First-principles data

compound & space group & case & theory & calculated smallest valence-to-conduction band gap at the same k-point [eV] & experiment \\
\hline
CaClMgP & No. 166 & - & DD-r2SCANH+SOC & 4.310 & - \\
ordered Al0.8Ga0.2Sb0.8As0.2 & No. 44 & - & DD-r2SCANH & 1.427 & - \\
moganite (SiO2) & C2/c & - & DFT-LDA & 5.912 & SiO2 (P42/mnm): optical gap = 8.75 eV (single crystal, 290 K, optical absorption threshold) \\
ordered In0.2Ga0.8P0.2As0.8 & No. 160 & (0001) biaxial strain, ε = +0.75% & r²SCAN & 0.509 & - \\
BrClH2K4 & No. 10 & at 6 GPa & evGW0@r2SCAN & 7.584 & - \\
Cd3In2GaP3Se3 & Cm & +0.8% biaxial strain in the (010) plane & DD-r2SCANH & 1.525 & - \\
ordered TiSi0.5Ge0.5O4 & No. 119 & - & HSE & 4.393 & - \\
ordered ZnSiP1.5Sb0.5 & No. 5 & - & HSE & 1.582 & - \\
Li2LuBiTe4 & P2/m & - & TPSSh & 1.989 & - \\
PtS3Se3Sn2 & No. 8 & at 1 GPa & DD-RSH-CAM & 1.862 & - \\
BiNbO4 & Pbcn & on the lattice of BiVO4 & r²SCAN & 2.775 & unstrained BiNbO4 (P-1): band gap = 3.36 eV (powder, diffuse reflectance) \\
perovskite LaO3Y & - & at 3 GPa & DFT-LDA & 4.693 & - \\
ordered Cd0.5Hg0.25Zn0.25S & No. 160 & +3% axial strain in the [1-100] direction & r²SCAN & 0.907 & - \\
Hf2ZrSiO8 & I-42m & on the lattice of Hf2ZrGeO8 & HSE & 5.835 & - \\
ordered In0.5Ga0.25Al0.25Sb0.75As0.25 & No. 1 & - & mTASK & 1.006 & - \\
NaGeN & P63mc & - & HSE & 3.029 & - \\